In the lab, unstrained SnS (Pnma) shows a band gap of 1.01 eV (powder, diffuse reflectance spectroscopy).
Task: estimate the GW (G0W0@r2SCAN) result for β-SnS (+2% biaxial strain in the (010) plane).
Answer: calculated band gap 1.25 eV

When unstrained WO3 (phase not stated) is measured, the band gap is 2.7 eV (indirect, approximate).
Task: estimate the HSEsol result for β-WO$_3$ (Pbcn) (-1% biaxial strain in the (001) plane).
Answer: calculated band gap 2.75 eV

Q: What does PBEsol+DMFT give for Pt$_5$Cu$_2$Ni (R$\bar{3}$m)?
A: The calculated band gap is 0.00 eV.

Task: estimate the rVV10 result for C5FeO5 (C2/c) (at 0.5 GPa).
Answer: calculated band gap 3.32 eV

Task: estimate the HSE06 result for Cd$_2$Mg$_6$S$_5$Te$_3$ (P3m1) (-0.5% biaxial strain in the (0001) plane).
Answer: calculated band gap 1.35 eV

Q: What does HSE06 give for CaRuC (P4/nmm) (on the lattice of CaFeC)?
A: The calculated band gap is 0.00 eV.

Q: What does PBEsol+DMFT give for Fe$_4$Pt$_4$Ni (I4/mmm) (at 4 GPa)?
A: The calculated band gap is 0.00 eV.

Q: What does r2SCAN give for NiCo$_4$Ge$_2$ (R$\bar{3}$m)?
A: The calculated band gap is 0.00 eV.

Task: estimate the HSE06 result for Al$_5$Ga$_2$P$_6$As (R3m) (at 2 GPa).
Answer: calculated band gap 2.00 eV

Task: estimate the HSE06+D3 result for CS2 (P42/mnm) (at 3 GPa).
Answer: calculated band gap 3.12 eV

Q: What does HISS give for FeBr$_3$ (R$\bar{3}$) (at 2 GPa)?
A: The calculated band gap is 2.90 eV.

Task: estimate the HSE06 result for Ca$_8$Ir (Fm$\bar{3}$m).
Answer: calculated band gap 0.00 eV

Q: What does HSE03 give for In3PtAu2 (P4/mmm)?
A: The calculated band gap is 0.00 eV.

Q: What does PBEsol give for CH$_6$F$_6$N$_3$As (R$\bar{3}$m) (at 1.5 GPa)?
A: The calculated band gap is 3.15 eV.

Q: What does HSE06@PBE give for Zn$_2$SSe (Cmc2$_1$)?
A: The calculated band gap is 2.56 eV.

Q: What does mBJ give for Ag4In4S6TeSe (P1)?
A: The calculated band gap is 1.31 eV.

Task: estimate the HSE06+D3(BJ) result for IrSnS$_4$ (P2/m).
Answer: calculated band gap 0.00 eV

Q: What does HSEsol give for GaBN$_2$ (P3m1)?
A: The calculated band gap is 0.00 eV.

Q: What does r2SCAN give for Pt$_5$Ni$_4$Co (P4/mmm) (+5.4% shear strain between [110] and [001])?
A: The calculated band gap is 0.00 eV.

In experiments on unstrained NbGe2 (CrSi2 type, P6222), the band gap is 0 eV (metallic, no gap).
Task: estimate the HISS result for NbGe$_2$ (I4/mmm) (+0.75% biaxial strain in the (001) plane).
Answer: calculated band gap 0.00 eV

Q: What does DD-RSH-CAM give for InGa$_3$Al$_4$N$_8$ (P3m1) (+2.25% uniaxial strain along [0001])?
A: The calculated band gap is 2.80 eV.

Q: What does r2SCAN+D3(BJ) give for C$_4$O$_6$ (P2$_1$/c)?
A: The calculated band gap is 4.01 eV.

Q: What does GW (G0W0@r2SCAN) give for Pb$_3$SrTa$_2$O$_9$ (P$\bar{3}$m1)?
A: The calculated band gap is 3.41 eV.

Task: estimate the WC result for CoNi$_5$Si$_6$ (Pmm2).
Answer: calculated band gap 0.00 eV